Computed values

We ran MACE-MPA-0 (machine-learned potential) on NbO2 (Fm-3m) and found that its cell volume per atom is 10.8 A^3/atom. Experimentally, NbO2 (I41/a) has a volume of 11.59 Å³/atom (diffraction). We ran r²SCAN+D3(BJ)-ATM on ordered Al0.5Ga0.5P (P3m1, trigonal) and found that its cell volume per atom is 20.2 A^3/atom. We ran PET-OMAD-S (machine-learned potential) on AuCu9Ga2 (P3m1) (+0.8% biaxial strain in the (0001) plane) and found that its cell volume per atom is 12.7 A^3/atom. When Pb2GaSbO6 (P4/mmm, tetragonal) is calculated with PET-OMat-S (machine-learned potential), the cell volume per atom is 13.0 A^3/atom. We ran r2SCAN on ordered W0.5Mo0.5O3 (P4cc, tetragonal) (-1% isotropic strain within the (100) plane) and found that its cell volume per atom is 13.3 A^3/atom. We ran MACE-MPA-0 (machine-learned potential) on HfSn3O8 (Pmmm, orthorhombic) and found that its cell volume per atom is 12.6 A^3/atom. When La4YLuO9 (Cm) (+0.5% biaxial strain in the (100) plane) is calculated with PBEsol, the cell volume per atom is 15.0 A^3/atom. When TiNbAl2 (P3m1, trigonal) is calculated with PBE, the cell volume per atom is 17.2 A^3/atom. We ran PBE+D3 on InAl2P3 (P3m1, trigonal) and found that its cell volume per atom is 22.2 A^3/atom. We ran PBEsol on BaFe2ZrO6 (R3) and found that its cell volume per atom is 12.1 A^3/atom. We ran PET-OMAD-S (machine-learned potential) on TaVWC2 (R3m) and found that its cell volume per atom is 11.3 A^3/atom. We ran PW91 on Pt (Fm-3m) and found that its cell volume per atom is 15.7 A^3/atom. As measured, it has a volume of 15.08 Å³/atom (diffraction).